tetragonal WNi3Zn2 [P4/mmm] by r²SCAN → electron-phonon resistivity at 300 K 12.1 uOhm cm
Ag2InBSe4 [I-4] by PBEsol → cell volume per atom 22.8 Å^3/atom
Sr3AsBr3 [Pm-3m] by r2SCAN+D3(BJ) → static dielectric constant κ 9.2
delafossite AgAlO2 [R-3m], +1.6% biaxial strain in the (10-10) plane by r²SCAN → c-axis length 18.68 Å, D_calc 6.143 g/cm3, nearest-neighbor distance averaged over all atoms 1.970 Å, minimum first-shell coordination distance d_min of Ag 2.147 Å, maximum first-shell bond length around silver 2.147 Å, εzz (z normal to the (10-10) plane) -0.765 %; vs expt.: unstrained AgAlO2 (3-layer polytype, R-3m): a = 2.887, c = 18.316 Å (powder XRD)